According to r²SCAN, Reuss's bound at 300 K, body-centered cubic elemental potassium has a K0 of 3 GPa. Measurements on it find a bulk modulus of 3.2 GPa (experimental value quoted from Kittel's table). According to BLYP, calcite-type nickelous carbonate has a theoretical bandgap of 1.65 eV. According to r2SCAN meta-GGA, hexaindium heptasulfide in P21/m, No. 11 has an E_f of -0.71 eV atom⁻¹. According to revPBE, apatite pentacalcium fluoride triphosphate has a C33 of 146 GPa, a C44 of 33.2 GPa and a C66 of 41.0 GPa. In experiments on Ca5(PO4)3F (P63/m), the C33 is 178 GPa (apatite), the C44 is 43.7 GPa (fluoroapatite, single crystal, fitted to leaky surface wave velocities, line-focus acoustic microscopy) and the C66 is 49.5 GPa (fluorapatite, single crystal, 298 K, natural crystal, ultrasonic pulse superposition). According to OFR2, L12 AuCu3 has a shear modulus (isotropic average) of 52.8 GPa, a Young's modulus (isotropic average) of 143 GPa, a polycrystalline Poisson's ratio ν of 0.355, a C11 of 205 GPa, a C12 of 144 GPa and a C13 of 144 GPa. Experimentally, AuCu3 (Pm-3m) has a C11 of 190.7 GPa (fcc, single crystal, ordered) and a C12 of 135 GPa (L1_2, single crystal, 298 K). Experimentally, AuCu3 (fcc, Fm-3m) has a Young's modulus of 114.74 GPa (polycrystal). At the BLYP level, AuCu3-type uranium trialuminide shows an average volume per atom of 20.6 Å3/atom. In experiments on UAl3 (Pm-3m), the volume is 19.23 Å³/atom (diffraction). At the PBE0 level, filled skutterudite EuOs4Sb12 shows a spin moment per Eu atom of 6.97 Bohr magnetons and a spin moment per Os atom of 0.00 Bohr magnetons. At the DFT-LDA level, gadolinium manganite in Pnma, No. 62 shows a longitudinal velocity of sound of 5.32 km s⁻¹, a S-wave velocity VS of 3.03 km s⁻¹ and a T_Debye of 455 K. Experiment gives it a Debye temperature of 474 K (orthorhombic, 300 K). At the RPBE level, CaB3O3(OH)5·4H2O in P21/c (remark: it relaxed far from the starting structure) shows an E_f of -1.44 eV atom⁻¹. At the B3LYP level, zinc-blende boron antimonide shows an average volume per atom of 18.5 Å3/atom. At the revTPSS level, MgS in F-43m shows an average volume per atom of 22.9 Å3/atom. Experiment gives MgS (Fm-3m) a volume of 17.61 Å³/atom (diffraction). According to r2SCAN meta-GGA, NaCl-type yttrium monosulphide has a shear modulus (isotropic average) of 48.3 GPa, a Young's modulus (isotropic average) of 125 GPa, a polycrystalline Poisson's ratio ν of 0.293, a C11 of 243 GPa, a C12 of 29.0 GPa and a C13 of 29.0 GPa. When YS (Fm-3m) is measured, the shear modulus is 48.88 GPa (NaCl type, polycrystal), the Young's modulus is 125.5 GPa (single crystal, isotropic average of ultrasonic single-crystal elastic constants), the Poisson's ratio is 0.284 (single crystal, isotropic average of ultrasonic single-crystal elastic constants), the C11 is 250 GPa and the C12 is 20 GPa.